Computed values

According to PBEsol, InAlN₂ [P3m1] has a density of 5.459 g/cm^3, an average nearest-neighbor distance of 1.978 angstrom, an a of 3.318 angstrom, a lattice parameter c of 16.25 angstrom and a mean distance between the indium site and the 4 closest atoms of 2.110 angstrom.

At the vdW-DF-cx level, CoNi₃ [Cmmm] (+2% (001) biaxial strain, out-of-plane dimension fixed) shows a magnetization M of 0.88 Bohr magnetons per atom. Experimentally, unstrained Co0.25Ni0.75 (alloy, Fm-3m) has a saturation moment per atom of 0.89 μB.

According to PBEsol, VW₂ [Fmmm] ((001) biaxial strain, ε = -1.6%) has a V/N of 14.6 Å³ per atom.

At the Buckingham (force field) level, TiO2 [P3221] (+0.8% uniaxial strain along [1-100]) shows an E_strained − E_unstrained of 0.129 meV/atom and a uniaxial normal stress (compression negative) of 0.246 GPa.

At the PBE level, SrGeMoO₆ [P312] ((112̄0) biaxial strain, ε = -2.25%) (remark: doubtful) shows a direction-averaged hole mass mh (harmonic mean) of 2.570 m₀.

According to PBE, ZrNbN₂ [P6̄m2] has a V/N of 11.4 Å³ per atom.

According to PBE+D3(BJ), ZrPtSe₂Te₂ [P2/m] has a V/N of 24.5 Å³ per atom.

At the PBEsol level, W3Ge2Si4 [I4/mmm] (+1.5% biaxial strain in the (001) plane) shows a strain along the (001) plane normal of -0.555 %.

According to PBE, PbWO₄ (lead tungstate) [I4₁/amd] has a lowest optical phonon frequency at Γ (imaginary shown as negative) of 48.36 cm⁻¹.

According to LDA, Pb₂ZrTiO₆ (PZT 50/50) [Amm2] (+1% axial strain in the [100] direction) has a V/N of 13.1 Å³ per atom.

According to PET-OMAD-S (machine-learned potential), Pb₃MgSnS₅ [I4mm] (remark: without LO-TO splitting) has a top zone-centre optical mode of 323 cm⁻¹.

At the rev-vdW-DF2 level, MoSSe [P-3m1] (on the lattice of HfSSe) (remark: doubtful) shows an electronic DOS in a window of about ±0.2 eV centered on the Fermi energy of 0.656 states/eV per atom.

According to optB88-vdW, Cd₆SSe₅ [Cm] has a ΔEf of -0.65 eV atom⁻¹.

According to r²SCAN, Pt2IrNiSi4 [Pm] (remark: doubtful: it includes the strain energy of another functional's geometry) has a ΔEf of -0.66 eV atom⁻¹.

At the PBE+D3 level, B4 magnesium oxide shows a direction-averaged optical dielectric constant of 3.008, a static refractive index n(0) averaged over directions of 1.734 and an optical anisotropy Δn (ne − no) of 0.032. In the lab, MgO (Fm-3m) shows a refractive index of 1.74 (at 589 nm). In the lab, MgO (rocksalt, Fm-3m) shows an electronic permittivity of 2.95 (single crystal, 295 K, infrared reflectance).

According to mBJ, YSi₂NbO₈ [I4̄] has a theoretical direct gap Eg,dir of 3.415 eV.

According to MACE-MPA-0 (machine-learned potential), La₂ScAlO₆ [C2/m] ((100) biaxial strain, ε = -1.5%) has an E_strained − E_unstrained of 6.121 meV/atom and a ⟨σ∥⟩ (tension positive) of -5.434 GPa.

According to PET-OMAD-S (machine-learned potential), In₃N₂As [I4̄m2] has a bulk modulus B0 of 95 GPa.

According to PBEsol, hexagonal lanthanum oxide (remark: without LO-TO splitting) has a top zone-centre optical mode of 439 cm⁻¹. In the lab, La2O3 (P-3m1) shows a highest zone-centre phonon of 408 cm⁻¹ (single crystal, Raman spectroscopy).

At the PET-OMat-S (machine-learned potential) level, Cs₃SbAsBr₉ [P3m1] shows a bulk modulus B0 of 9 GPa.

At the PBEsol level, Ni₂GeSi [P2₁/m] ((001) biaxial strain, ε = -1.2%) shows an a of 5.166 angstrom, a unit cell dimension b of 3.330 angstrom, a lattice parameter c of 5.738 angstrom, a density of 7.338 g/cm^3, an average nearest-neighbor distance of 2.283 angstrom and a shortest center-to-vertex distance in the Si coordination polyhedron of 2.256 angstrom.

According to RPBE, Al₂PN [P4̄m2] (remark: doubtful) has an electronic DOS in a window of about ±0.2 eV centered on the Fermi energy of 0.073 states/eV per atom.

According to PBEsol, bismuth-IV has an electronic DOS in a window of about ±0.4 eV centered on the Fermi energy of 0.546 states/eV per atom.

According to PBEsol, Ni₄ZnO₅ [Immm] ((001) biaxial strain, ε = -1.5%) (remark: doubtful) has a magnetization M of 0.46 Bohr magnetons per atom.

At the rVV10 level, WMo₃Se₄Te₄ [Imm2] ((010) biaxial strain, ε = +2.25%) shows a d_max from W to its first coordination shell of 2.784 angstrom and a strain along the (010) plane normal of -1.245 %.

According to r²SCAN, HfAg₃ [P6₃/mmc] (constrained to the HfPd₃ lattice) has an electronic DOS in a window of about ±0.4 eV centered on the Fermi energy of 0.863 states/eV per atom.

According to MACE-MPA-0 (machine-learned potential), rock-salt zinc oxide [Fm3̄m] (relaxed from the rocksalt structure) has a total-energy difference E − E_P42/mmc of -151.0 meV/atom.

According to B3LYP, GaAlN₂ [P3m1] ((0001) biaxial strain, ε = -1.5%) has a theoretical direct gap Eg,dir of 4.581 eV.

At the SevenNet-l3i5 (machine-learned potential) level, Zr₄C₃N [R3̄m] shows a ΔEf of -1.12 eV atom⁻¹.

At the PBEsol level, KH2PO3S [Cm] (remark: without LO-TO splitting) shows a top zone-centre optical mode of 2271 cm⁻¹.

According to LDA, CdZnGe4O10 [Amm2] (-1.6% biaxial strain in the (001) plane) has an electron effective mass of 0.22 m₀.

At the GFN1-xTB (tight binding) level, AlB7N8 [Fmm2] (at 0.5 GPa) shows a V/N of 10.0 Å³ per atom.